Simulation summary

Crystal, Space group, System, Functional, Remark, Result, experiment
Pd5Zn3, Cmmm, "biaxial ε∥ = +1.5%, (010) plane", DFT-r2SCAN, -, maximum distance from Pd to its first-shell neighbors 3.060 Å; out-of-plane strain ε⊥ for the (010) orientation -1.809 %, -
wolframite-type nickel molybdate, P2/c, "biaxial ε∥ = -1%, (001) plane", DFT-HSE06, -, "largest local magnetic moment (spin contribution) 1.725 Bohr magnetons; strain energy per atom 2.116 meV per atom; average in-plane normal stress (+ tensile, − compressive) -2.928 GPa", "unstrained NiMoO4 (C2/m): ordered moment 1.45 μB (for Ni, 1.5 K, neutron powder diffraction)"
Cu3In2Sn3, R-3m, -, HISS, doubtful: it relaxed to a cell whose proportions differ from the given one's by over 8%, atomic volume 21 Å^3/atom, -
rock salt cadmium(II) oxide, -, "biaxial ε∥ = -2%, (001) plane", DFT-r2SCAN, -, atomic volume 13 Å^3/atom, unstrained CdO (Fm-3m): volume 12.95 Å³/atom (diffraction)
B2 plutonium monosulfide, -, -, SOGGA, -, calculated energy band gap 0.0 eV, PuS (Fm-3m): band gap 0.24 eV
FeCoNi2, Pmm2, +1.5% [001]/[100] shear strain, EAM (force field), -, strain energy per atom 0.872 meV per atom; tangential stress 1.658 GPa, -
InGeS3, C2/m, P = 1.5 GPa, r2SCAN+D3(BJ), -, atomic volume 22 Å^3/atom, -
Mg3RuAu2, P4/mmm, -, DFT (LDA), -, calculated energy band gap 0.0 eV, -
Sn3Si6C, Imm2, "(001)-plane biaxial strain: +1%, cell clamped out of plane", WC, "doubtful: the k-mesh, or the interpolation on it, may be too coarse", density of electronic states g(E) within roughly 0.2 eV on either side of the Fermi level 0.132 states/eV per atom, -
BiGaSeO6, P312, -, PET-OMAD-S+D3(BJ) (machine-learned potential), -, compression modulus 153 GPa, -
ordered Rb0.25K1.75O, Imm2, -, DFT (LDA), doubtful, directional harmonic mean hole mass ⟨1/mh*⟩⁻¹ 3.051 m0, -
MnAu9Cu2, P4/mmm, -, PBEsol+SOC, -, magnetic moment 0.4 Bohr magnetons per atom, -
Ca2ZnSb2, C2/m, -1% biaxial strain in the (010) plane, DFT-r2SCAN, -, calculated energy band gap 0.0 eV, -
GdPd2Si2, I4/mmm, -3% uniaxial strain along [001], DFT-r2SCAN, -, magnetic moment 1.4 Bohr magnetons per atom, -
K4HClBr2, P2/m, -, DFT-PBEsol, -, static dielectric constant ε0 7, -
VPt4SSe9, P3m1, -, PET-OMat-S (machine-learned potential), doubtful: it includes the strain energy of another functional's geometry, formation energy per atom -0.4 eV atom⁻¹, -
Nb3WFe2, P4/mmm, ferromagnetic, MVS, -, density of electronic states g(E) within roughly 0.4 eV on either side of the Fermi level 0.854 states/eV per atom; spin polarisation in the vicinity of the Fermi level 17.94 %; largest local magnetic moment (spin contribution) 2.491 Bohr magnetons, -
TlIF6, R-3m, -, MN12-L, -, directional harmonic mean hole mass ⟨1/mh*⟩⁻¹ 3.935 m0; median photon energy hν for optical transitions 8.180 eV, -
monoclinic niobium ditelluride, -, "biaxial ε∥ = +3%, (010) plane", MS-B86bl, -, atomic volume 28 Å^3/atom, unstrained NbTe2 (C2/m): volume 26.20 Å³/atom (diffraction)
Co5Ge, P-3m1, P = 2.5 GPa, DFT-HSE06, -, density of electronic states g(E) within roughly 0.2 eV on either side of the Fermi level 0.407 states/eV per atom; spin polarisation in the vicinity of the Fermi level -45.85 %; largest local magnetic moment (spin contribution) 2.228 Bohr magnetons, -
Mg2Pt4B, Cmmm, -, PET-OMAD-S (machine-learned potential), without LO-TO splitting, highest-frequency Γ mode without LO–TO splitting 576 cm⁻¹, -
Ag2Al, Pmmn, "biaxial ε∥ = -1%, (001) plane", DFT-r2SCAN, -, "density of electronic states g(E) within roughly 0.2 eV on either side of the Fermi level 0.293 states/eV per atom; strain energy per atom 1.474 meV per atom; average in-plane normal stress (+ tensile, − compressive) -1.612 GPa", -
C6H6N2O4S, Cc, P = 4.5 GPa, HSE06+D3, -, maximum distance from C to its first-shell neighbors 1.440 Å; volume change -14.97 %, -
Ru4Cu5Al3, P3m1, -, DFT-r2SCAN, -, ρ 8.643 g/cm³; average nearest-neighbor distance ⟨dNN⟩ 2.495 Å; a-axis length 4.165 Å; cell parameter along the c axis 10.27 Å; Ru-site bond distance averaged over the first neighbor shell 2.713 Å, -